Simulation summary

## In1 S2 Sc1 in P6₃/mmc, +1% biaxial strain in (101̄0), no Poisson relaxation
DD-r²SCANH+SOC results
theoretical energy band gap: 1.15 eV

## MoSeTe in Pm
rev-vdW-DF2 results
formation energy per atom: -0.36 eV per atom

## Ga1 Ti3 in Cmcm
r2SCAN results
formation energy per atom: -0.36 eV per atom

## Cs1 K1 Se1 in P4/nmm, constrained to the CsTlSe lattice
M08-HX results
theoretical smallest direct gap: 4.463 eV
median ħω of optical transitions: 8.060 eV

## C15 ScNi₂
optPBE-vdW results
near-Fermi-level density of states (DOS, window half-width ≈ 0.2 eV): 0.749 states/eV per atom
shear modulus (VRH average): 58.03 GPa
Hill-averaged Young's modulus: 152.8 GPa
C11: 194.1 GPa
C12: 111.1 GPa
C44: 72.63 GPa

## Ga1 In1 K2 Te4 in C2
AM05 results
remark: doubtful: it includes the strain energy of another functional's geometry
relative energy taking the I4̄ atomic ordering with 100% unlike-species pairs as zero: -4.784 meV atom⁻¹

## alamosite (PbSiO₃)
r2SCAN results
average volume per atom: 15.0 Å³/atom
experiment: volume 14.93 Å³/atom (diffraction)

## Co1 Ni1 Rh1 Se4 in Cm
r2SCAN results
unit-cell parameter a: 12.17 angstrom
unit-cell edge length b: 3.586 angstrom
cell parameter along the c axis: 6.242 angstrom
β (conventional cell): 118.8 degrees

## CaAuO2 in Cmmm
GAM results
average volume per atom: 14.7 Å³/atom

## Cu3 Li1 Te4 Zr1 in P4̄3m, +1.2% [001]/[110] shear strain
HSE03 results
theoretical smallest direct gap: 2.462 eV
median ħω of optical transitions: 4.846 eV

## Ce2PdGe in P21/m
MACE-MPA-0 (machine-learned potential) results
shear modulus (VRH average): 18.46 GPa
Hill-averaged Young's modulus: 50.37 GPa
VRH Poisson's ratio: 0.365
aggregate compressional wave velocity V_P: 3.330 km s⁻¹
transverse sound velocity v_t of the polycrystalline aggregate: 1.537 km s⁻¹
θ_D^el: 177.7 K

## C1 O1 Se1 in R3m
r²SCAN+D3(BJ) results
remark: doubtful
electron effective mass: 1.51 m_e

## S2 Sn1 Sr1 in Pmc2₁
PBEsol results
E − E(Amm2): -13.97 meV atom⁻¹
shear modulus (VRH average): 19.81 GPa
Hill-averaged Young's modulus: 51.64 GPa
VRH Poisson's ratio: 0.304
aggregate compressional wave velocity V_P: 4.008 km s⁻¹
transverse sound velocity v_t of the polycrystalline aggregate: 2.128 km s⁻¹

## Ba1 Ir1 O2 in Cmcm, under biaxial strain of +2% in the (010) plane
HSE12s results
average volume per atom: 17.4 Å³/atom

## Co5 Fe1 in Cmmm
PBEsol+DMFT results
theoretical energy band gap: 0.00 eV

## VCo3 in Pm-3m, +1% biaxial strain in the (111) plane
HSE06 results
near-Fermi-level density of states (DOS, window half-width ≈ 0.2 eV): 0.314 states/eV per atom
mean Fermi velocity ⟨v_F⟩: 4.922 10⁵ m/s

## Ag3 Np1 O4 in Fmmm
LDA+U results
maximum site-projected spin moment: 1.754 Bohr magnetons

## Cd1 Mg2 Te4 Zn1 in Pmm2
r2SCAN results
average volume per atom: 32.7 Å³/atom

## Co5 Ir2 in R3̄m
r2SCAN results
near-Fermi-level density of states (DOS, window half-width ≈ 0.2 eV): 0.960 states/eV per atom
spin polarization ratio near the Fermi energy: -61.98 %
maximum site-projected spin moment: 1.974 Bohr magnetons

## CdZn5S5Se in P3m1
PET-OMAD-S (machine-learned potential) results
shear modulus (VRH average): 28.84 GPa
Hill-averaged Young's modulus: 76.08 GPa
C11: 108.8 GPa
C12: 53.18 GPa
C13: 42.64 GPa
C33: 136.1 GPa

## Hf1 N2 Si1 Ti4 in P6̄m2
PET-OMat-S (machine-learned potential) results
shear modulus (VRH average): 60.73 GPa
Hill-averaged Young's modulus: 160.6 GPa
C11: 241.3 GPa
C12: 121.2 GPa
C13: 88.94 GPa
C33: 274.2 GPa

## Rb1 S1 Sc1 Se1 in R3m
PBEsol results
remark: without LO-TO splitting
top zone-centre optical mode: 304 1/cm

## Au1 In3 P2 Te2 in P4̄m2
PBEsol+D3(BJ) results
lowest optical phonon frequency at Γ (imaginary shown as negative): 11.52 1/cm

## Ti₃C₂Si MAX phase, +2.25% [112̄0]/[0001] shear strain
rSCAN results
near-Fermi-level density of states (DOS, window half-width ≈ 0.4 eV): 0.301 states/eV per atom